{"compound": "Nd3Th4N7", "space_group": "No. 146", "method": "r2SCAN", "volume [Å³/atom]": 17.2}
{"compound": "silver indium selenide", "space_group": "No. 160", "method": "r²SCAN+rVV10", "volume [Å³/atom]": 24.6, "lab value": "AgInSe2 (I-42d): volume = 27.27 Å³/atom (diffraction)"}
{"compound": "V2SiO5", "space_group": "No. 70", "method": "r²SCANh", "volume [Å³/atom]": 11.1}
{"compound": "NbTe3", "space_group": "No. 11", "method": "vdW-DF3-opt2", "volume [Å³/atom]": 27.0}
{"compound": "HgMoAsPSe2", "space_group": "No. 156", "method": "r²SCAN+rVV10", "volume [Å³/atom]": 22.4}
{"compound": "Ga2BiSb2", "space_group": "No. 160", "method": "r2SCAN", "volume [Å³/atom]": 30.9}
{"compound": "TlPb2LaSnSe4S", "space_group": "No. 186", "method": "r2SCAN", "volume [Å³/atom]": 30.0}
{"compound": "Ba3SrSc2Ta2O12", "space_group": "Pn-3m", "method": "r2SCAN", "volume [Å³/atom]": 13.8}
{"compound": "YCuO3", "space_group": "No. 62", "method": "r²SCAN+U+rVV10", "volume [Å³/atom]": 11.2}
{"compound": "Fe7Ge", "space_group": "No. 229", "method": "r2SCAN", "volume [Å³/atom]": 11.9}
{"compound": "Y3Ge2C12", "space_group": "No. 164", "method": "rev-vdW-DF2", "volume [Å³/atom]": 13.1}
{"compound": "TiV2O7", "space_group": "No. 148", "method": "r²SCAN+U+rVV10", "volume [Å³/atom]": 14.8}
{"compound": "Sr2AgN", "space_group": "No. 63", "method": "r2SCAN", "volume [Å³/atom]": 24.2}
{"compound": "Cd2AsBr", "space_group": "No. 122", "method": "r²SCAN+rVV10", "volume [Å³/atom]": 30.6}
{"compound": "MgGaTiN3", "space_group": "Cc", "method": "r2SCAN", "volume [Å³/atom]": 12.1}
{"compound": "Ba2FeO4", "space_group": "No. 139", "method": "r2SCAN", "volume [Å³/atom]": 14.9}
{"compound": "cubic perovskite cesium magnesium fluoride", "method": "r2SCAN", "volume [Å³/atom]": 14.8}
{"compound": "Rb3P6N11", "space_group": "No. 213", "method": "PBEsol", "volume [Å³/atom]": 14.6}
{"compound": "Fe4CoNi", "space_group": "No. 12", "method": "r2SCAN", "volume [Å³/atom]": 11.5}
{"compound": "SiSF8", "space_group": "R3m", "method": "rev-vdW-DF2", "volume [Å³/atom]": 18.0}
{"compound": "Cu2ZnI4", "space_group": "No. 121", "method": "r²SCAN+rVV10", "volume [Å³/atom]": 30.3}
{"compound": "chalcopyrite CaGeN2", "method": "r2SCAN", "volume [Å³/atom]": 13.1}
{"compound": "Ta2WRe", "space_group": "P4/mmm", "method": "r2SCAN", "volume [Å³/atom]": 16.4}
{"compound": "Cs2NaPt3IrTe6", "space_group": "No. 166", "method": "r²SCAN+rVV10", "volume [Å³/atom]": 30.4}